Calculated properties

| compound | space group | system | lab value | theory | remark | result |
|---|---|---|---|---|---|---|
| NbW3 | Pm-3m | - | - | DFT (PBEsol) | doubtful: the cell is unstable against strain in DFT | C$_{11}$ -44.72 GPa; C$_{12}$ 420.9 GPa; C$_{44}$ -197.1 GPa |
| cubic TiH$_{2}$ | - | - | - | DFT (PBEsol) | doubtful: the cell is unstable against strain in DFT | C$_{11}$ 127.5 GPa; C$_{12}$ 163.5 GPa; C$_{44}$ -15.25 GPa |
| cubic Cu$_{2}$WTa | Fm$\bar{3}$m | - | - | r2SCAN meta-GGA | doubtful: the cell is unstable against strain in DFT | C$_{11}$ 96.91 GPa; C$_{12}$ 290.7 GPa; C$_{44}$ 89.42 GPa |
| Nb2B | P-3m1 | - | - | SevenNet-0 (machine-learned potential) | - | C$_{11}$ 211.4 GPa; C$_{12}$ 133.9 GPa; C$_{13}$ 108.7 GPa; C$_{33}$ 155.8 GPa; C$_{44}$ -8.54 GPa |
| tetragonal In$_{2}$BP$_{2}$As | I$\bar{4}$m2 | - | - | PET-OMat-S (machine-learned potential) | - | C$_{11}$ 106.0 GPa; C$_{12}$ 45.68 GPa; C$_{13}$ 58.00 GPa; C$_{33}$ 125.5 GPa; C$_{44}$ -4.50 GPa |
| HfAu2Sn | Fm-3m | - | - | DFT (PBEsol) | doubtful: the cell is unstable against strain in DFT | C$_{11}$ 128.9 GPa; C$_{12}$ 143.0 GPa; C$_{44}$ 38.37 GPa |
| BiIn2 | Fm-3m | - | - | DFT (PBEsol) | doubtful: the cell is unstable against strain in DFT | C$_{11}$ 20.20 GPa; C$_{12}$ 42.95 GPa; C$_{44}$ -20.45 GPa |
| rhombohedral HfSiC$_{2}$ | R3m | - | - | MACE-MPA-0 (machine-learned potential) | doubtful: the cell is unstable against strain in DFT | C$_{11}$ 175.8 GPa; C$_{12}$ 139.4 GPa; C$_{13}$ 104.5 GPa; C$_{33}$ 287.8 GPa; C$_{44}$ -9.86 GPa |
| CdIn | Fd-3m | - | - | PET-OMat-S (machine-learned potential) | - | C$_{11}$ 30.57 GPa; C$_{12}$ 37.89 GPa; C$_{44}$ 9.14 GPa |
| cubic Al$_{3}$Mo | Pm$\bar{3}$m | - | - | SevenNet-0 (machine-learned potential) | doubtful: the cell is unstable against strain in DFT | C$_{11}$ 107.5 GPa; C$_{12}$ 102.5 GPa; C$_{44}$ -14.30 GPa |
| AlCu | P63/mmc | - | - | DFT (PBEsol) | doubtful: the cell is unstable against strain in DFT | C$_{11}$ 82.04 GPa; C$_{12}$ 133.4 GPa; C$_{13}$ 88.20 GPa; C$_{33}$ 157.0 GPa; C$_{44}$ 65.68 GPa |
| trigonal In$_{2}$CuAg | P3m1 | - | - | SevenNet-0 (machine-learned potential) | - | C$_{11}$ 52.45 GPa; C$_{12}$ 50.88 GPa; C$_{13}$ 53.86 GPa; C$_{33}$ 73.76 GPa; C$_{44}$ 0.27 GPa |
| trigonal MoTiC | P3m1 | - | - | DFT (PBEsol) | doubtful: the cell is unstable against strain in DFT | C$_{11}$ 423.4 GPa; C$_{12}$ 160.7 GPa; C$_{13}$ 123.2 GPa; C$_{33}$ 415.7 GPa; C$_{44}$ 4.97 GPa |
| TiRuCN | P3m1 | - | - | r2SCAN meta-GGA | doubtful: the cell is unstable against strain in DFT | C$_{11}$ 401.9 GPa; C$_{12}$ 221.6 GPa; C$_{13}$ 4.56 GPa; C$_{33}$ 64.07 GPa; C$_{44}$ -79.67 GPa |
| LaPS4 | I-4 | - | - | DFT (PBEsol) | doubtful: the cell is unstable against strain in DFT | C$_{11}$ 65.07 GPa; C$_{12}$ 96.81 GPa; C$_{13}$ 32.15 GPa; C$_{33}$ 49.46 GPa; C$_{44}$ 21.06 GPa |
| bcc V | - | - | C11 229 GPa (single crystal, 300 K), C12 118.7 GPa (cubic, single crystal, 300 K), C44 42.6 GPa (single crystal) | PET-OMAD-S (machine-learned potential) | - | C$_{11}$ 214.2 GPa; C$_{12}$ 136.2 GPa; C$_{44}$ -5.29 GPa |
| rhombohedral NaHF$_{2}$ | R$\bar{3}$m | at 4 GPa | - | DFT (PBEsol) | - | C$_{11}$ 59.23 GPa; C$_{12}$ 37.21 GPa; C$_{13}$ 50.23 GPa; C$_{33}$ 139.2 GPa; C$_{44}$ -2.48 GPa |
| tetragonal AlRuTa$_{2}$ | I4/mmm | - | - | PET-OMAD-S (machine-learned potential) | doubtful: it relaxed to a cell whose proportions differ from the given one's by over 8% | C$_{11}$ 208.5 GPa; C$_{12}$ 244.8 GPa; C$_{13}$ 178.1 GPa; C$_{33}$ 268.5 GPa; C$_{44}$ 64.38 GPa |
| tetragonal AlPtTi$_{2}$ | I4/mmm | - | - | DFT (PBEsol) | doubtful: the cell is unstable against strain in DFT | C$_{11}$ 143.5 GPa; C$_{12}$ 173.9 GPa; C$_{13}$ 145.9 GPa; C$_{33}$ 242.3 GPa; C$_{44}$ 99.90 GPa |
| tetragonal TaTiGe$_{2}$ | P4/mmm | - | - | DFT (PBEsol) | doubtful: the cell is unstable against strain in DFT | C$_{11}$ 199.5 GPa; C$_{12}$ 129.7 GPa; C$_{13}$ 127.7 GPa; C$_{33}$ 214.5 GPa; C$_{44}$ 23.94 GPa |
| bcc Rb | - | - | C11 3.42 GPa (6 K), C12 2.44 GPa (single crystal, 298 K), C44 1.7 GPa (bcc, 298 K) | PET-OMAD-S (machine-learned potential) | - | C$_{11}$ 4.37 GPa; C$_{12}$ 4.27 GPa; C$_{44}$ 1.75 GPa |
| hexagonal SnAuCd | P6$_{3}$/mmc | - | - | DFT (PBEsol) | doubtful: the cell is unstable against strain in DFT | C$_{11}$ 54.38 GPa; C$_{12}$ 115.0 GPa; C$_{13}$ 60.93 GPa; C$_{33}$ 136.4 GPa; C$_{44}$ -0.01 GPa |
| cubic InRu$_{2}$W | Fm$\bar{3}$m | - | - | DFT (PBEsol) | doubtful: the cell is unstable against strain in DFT | C$_{11}$ 231.4 GPa; C$_{12}$ 273.1 GPa; C$_{44}$ 70.47 GPa |
| cubic PtRu$_{2}$W | Fm$\bar{3}$m | - | - | DFT (PBEsol) | doubtful: the cell is unstable against strain in DFT | C$_{11}$ 191.2 GPa; C$_{12}$ 379.2 GPa; C$_{44}$ 208.1 GPa |